Simulation summary

Nb1 Rh1 Sn1 (space group F-43m); r²SCAN; calculated bandgap: 0.9 eV
Zn5Se4S (space group I-4); G0W0 with spin-orbit coupling; calculated bandgap: 2.8 eV [experiment: ZnS0.2Se0.8 (P63mc): band gap = 2.84 eV (nanostructure, UV-vis absorption edge)]
Al1 Co1 F5 (space group Immm); HSE06; calculated bandgap: 5.2 eV
Na2UO4 (space group Pccn); HSE06; calculated bandgap: 4.0 eV
Al1 P1 Si1 (space group R3m); HSE06; calculated bandgap: 1.8 eV
Bi1 Ca2 Ga1 O6 (space group R3); r²SCAN; calculated bandgap: 1.7 eV
As4 Si1 Te7 (space group P-3m1); HSE06; calculated bandgap: 0.3 eV
ordered CdTe0.8Se0.2 (space group P3m1); HSE06; calculated bandgap: 1.2 eV [experiment: CdTe0.8Se0.2 (alloy, F-43m): band gap = 1.43 eV (photoluminescence)]
LaMoO3 (space group Pnma); HSE06; calculated bandgap: 2.6 eV
Br1 Cu6 I5 (space group P3m1); HSE06; calculated bandgap: 2.6 eV
cubic PbMn7O12; r²SCAN; calculated bandgap: 0.0 eV
PtCrO4 (space group I41md); r2SCAN+U; calculated bandgap: 0.0 eV